DFT results

ZrSiO4 [P321] was studied in r²SCAN, where its mean electron mass equals 0.72 m_e.
K2Be2AsSb [P-6m2] was studied in LDA, where its calculated band gap equals 0.47 eV.
Th₂Sn₃Bi₃ [R3̄m] was studied in r²SCAN, where its volume equals 28.6 Å³/atom.
Zr₂Al₃C₄ [P6₃/mmc] (shear strain of +3% between the [0001] and [112̄0] directions) was studied in WC, where its density of states within about 0.4 eV of the Fermi level equals 0.113 states/eV per atom.
Within GGA-PBEsol, a sheet of RuFeBr6 (-1.6% biaxial strain in its plane) (remark: doubtful) is found to have a work function of 5.70 eV.
Within GGA-PBE, Sr₂MgIrO₆ [Fm3̄m] ((001) plane strained biaxially by -3.6%, remaining dimensions unchanged) (remark: not the ground state) is found to have a density of states within about 0.2 eV of the Fermi level of 0.542 states/eV per atom, a spin polarisation near the Fermi level of 0.38 %, a largest spin moment on one atom of 0.511 μB and a mean in-plane stress, positive in tension of -13.86 GPa.
ε-cobalt monosilicide was studied in GGA-PBEsol, where its lowest optical phonon at the zone centre (negative if imaginary) equals 201.3 cm⁻¹.
Within LDA, melonite (nickel ditelluride) ((0001) in-plane biaxial strain of +1%) is found to have a volume of 22.0 Å³/atom. Experiment gives unstrained NiTe2 (P-3m1) a volume of 22.94 Å³/atom (diffraction).
Within vdW-DF-cx, TiBiRu2O6 [R3] (+1% biaxial strain in the (11-20) plane) is found to have a density of states within about 0.2 eV of the Fermi level of 0.529 states/eV per atom, a spin polarisation near the Fermi level of -51.15 % and a largest spin moment on one atom of 0.443 μB.
akimotoite (magnesium metasilicate) [R3̄] ((0001) plane strained biaxially by +3%, remaining dimensions unchanged) was studied in GGA-PBE, where its calculated smallest direct gap equals 5.265 eV. As measured, unstrained MgSiO3 (enstatite, Pbca) has a band gap of 8.8 eV (300 K, normal-incidence specular reflectance).
AgAuHgSiSe₄ [I4̄] was studied in LDA (remark: doubtful), where its density equals 7.220 g/cm³.
Within r²SCAN, chalcopyrite magnesium silicon nitride [I4̄2d] ((001) in-plane biaxial strain of -1.2%) is found to have a calculated band gap of 4.01 eV. Experimentally, unstrained MgSiN2 (wurtzite-type superstructure, orthorhombic, Pna21) has a band gap of 5.6 eV (powder, X-ray absorption and emission spectroscopy).
Within GGA-PBEsol, ordered Ge₀.₅Si₀.₅O₂ [I4₁md] (uniaxially strained by +1% along [110]) is found to have a lattice constant a of 6.112 Å, a lattice constant c of 5.567 Å, a density of 5.260 g/cm³, a mean distance to the nearest neighbour of 1.790 Å, a shortest distance from Si to its first shell of neighbours of 1.767 Å and a longest distance from Si to its first shell of neighbours of 1.867 Å.
Co₃Pt₂Cu₃ [P4̄m2] (uniaxially strained by +2.25% along [001]) was studied in BLYP, where its density of states within about 0.2 eV of the Fermi level equals 1.042 states/eV per atom, its spin polarisation near the Fermi level equals -64.39 % and its largest spin moment on one atom equals 1.726 μB.
Ge2Bi2Te5 [Cm] (-0.8% biaxial strain in the (001) plane) was studied in HSE06@PBE (remark: doubtful: the k-points may have missed a band edge, or a crossing of bands), where its calculated band gap equals 0.44 eV.
Within r²SCAN, Cr₂Te₂O₇ [Imma] is found to have a net moment of 0.73 μB/atom.